Computed values

Within r2SCAN, ordered In$_{0.25}$Al$_{0.75}$P (P$\bar{4}$m2) is found to have a softest optical mode frequency at q = 0 (negative if unstable) of 81.86 cm-1, an isotropic average of the lattice thermal conductivity tensor at 300 K of 35.48 W m-1 K-1, a phonon thermal conductivity κ$_{ph}$ in the plane normal to c at 300 K of 43.03 W m-1 K-1, a c-axis component of the lattice thermal conductivity tensor at 300 K of 20.37 W m-1 K-1 and a directionally averaged lattice thermal conductivity at 300 K without isotope scattering of 35.54 W m-1 K-1.

Within revTPSS, Mg4HfSnO8 (F-43m) is found to have an atomic volume of 11.5 Å³ per atom.

TaTi$_{2}$W$_{3}$C$_{3}$ (P3m1) was studied in r2SCAN, where its electrical resistivity at 300 K equals 29.5 μΩ cm.

CuInSe2 (P3m1) was studied in r2SCAN (remark: without LO-TO splitting), where its maximum zone-center phonon frequency (no LO-TO splitting) equals 231 cm-1. In the lab, CuInSe2 (I-42d) shows a highest zone-centre phonon of 212 cm⁻¹ (unpolarised far-infrared reflectivity).

La$_{2}$AgMg (Amm2) was studied in vdW-DF (remark: doubtful: it relaxed to a cell whose proportions differ from the given one's by over 8%), where its shear sound speed (polycrystalline) equals 1.475 km s⁻¹ and its θ$_{D}$ from the mean sound velocity equals 156.8 K.

Within PBEsol, double perovskite Ca$_{2}$LaTaO$_{6}$ is found to have a direction-averaged hole mass m$_{h}$ (harmonic mean) of 3.205 m0, a Voigt–Reuss–Hill shear modulus of 62.16 GPa, a Young's modulus (Voigt–Reuss–Hill average) of 161.3 GPa, a Voigt-Reuss-Hill Poisson ratio ν$_{VRH}$ of 0.297 and a longitudinal sound velocity v$_{l}$ (polycrystalline) of 5.995 km s⁻¹.

ZrFe5 (F-43m) was studied in MACE-MPA-0 (machine-learned potential), where its ΔE$_{f}$ equals -0.11 eV atom⁻¹.

ilmenite-type CaSnO$_{3}$ (-2% isotropic strain within the (0001) plane) was studied in HSE06+BSE, where its 589 nm refractive index with excitonic contributions included equals 1.996.